[PBEsol] RuRhCo2Al4 intermetallic (Pmm2, No. 25), +1.6% uniaxial strain along [010]: cell volume per atom = 12.4 Å^3/atom
[PBE] D03 TaW3 (remark: without LO-TO splitting): highest-frequency Γ mode without LO–TO splitting = 199 cm^-1
[PBE] akimotoite (magnesium metasilicate), -3% biaxial strain in the (0001) plane: cell volume per atom = 8.6 Å^3/atom; vs measured: unstrained MgSiO3 (R-3): volume 8.75 Å³/atom (diffraction)
[PET-OMAD-S (machine-learned potential)] MgCr6Al2GaAs3 (P-6m2, No. 187), +0.5% biaxial strain in the (0001) plane: strain energy = 0.769 meV per atom, ⟨σ∥⟩ (tension positive) = 1.782 GPa